Simulation summary

## Zr2Ni (I4/mcm)
DFT-PBEsol results
remark: without LO-TO splitting
highest Γ-point phonon frequency: 225 1/cm

## TaNF (Cmmm, No. 65)
DFT-PBEsol results
density ρ: 9.419 g/cm3
avg. NN distance rNN: 2.038 Å
cell length a: 6.748 Å
b-axis length: 7.579 Å
length of lattice vector c: 2.950 Å
mean bond length between the Ta site and its 6 nearest neighbours: 2.102 Å

## Zr2HfCN2 (I4/mmm)
PET-OMat-S (machine-learned potential) results
C44: 129.0 GPa

## InGaN2 (P3m1, No. 156), under biaxial strain of -1% in the (0001) plane
DFT-PBEsol results
total energy per atom referenced to zero strain: 2.948 meV per atom
mean in-plane stress σ∥ (positive = tensile): -3.113 GPa

## Li4Mg2SiSn (Cmm2)
MACE-MPA-0 (machine-learned potential) results
GH: 26.05 GPa
polycrystalline Young's modulus (Hill): 64.13 GPa
Voigt-Reuss-Hill Poisson ratio ν_VRH: 0.231
polycrystalline longitudinal sound velocity: 5.324 km s⁻¹
isotropic aggregate VS: 3.149 km s⁻¹
ΘD (elastic): 399.0 K

## rock-salt ScAs (Fm-3m), +1% biaxial strain in the (001) plane
DFT-PBE results
volume per atom: 21.0 Å^3/atom
lab value: unstrained ScAs (Fm-3m): volume = 20.39 Å³/atom (diffraction)

## GaGe2SbSe5 (P3m1, No. 156)
rev-vdW-DF2 results
density ρ: 5.739 g/cm3
avg. NN distance rNN: 2.735 Å
cell length a: 3.937 Å
length of lattice vector c: 15.77 Å
mean bond length between the Ga site and its 6 nearest neighbours: 2.714 Å

## K3TaNb2O9 (Cmmm, No. 65), under biaxial strain of +1.6% in the (001) plane
HSE06@PBE results
calculated VBM–CBM gap: 3.49 eV